Calculated properties

| compound | symmetry | case | method | result | measured |
|---|---|---|---|---|---|
| Zr4NbZn5 | P4/mmm | (110) surface, 4.8 Å film | optB88-vdW | work function 4.47 eV | - |
| ordered In0.4Ga0.6N | I-4m2 | neutral Cu_i, 50-atom simulation cell, with respect to the elemental phases | PBEsol | formation energy 3.42 eV | - |
| ordered PtPdSi0.5Ge0.5 | P4mm | - | r2SCAN | volume 15.5 Å³/atom | - |
| iron monoboride (FeB) | Pnma | - | PBEsol | density of states within about 0.4 eV of the Fermi level 0.804 states/eV per atom; spin polarisation near the Fermi level -66.81 %; largest spin moment on one atom 1.167 μB | ordered moment = 1.1 μB (for Fe, 4 K, magnetisation) |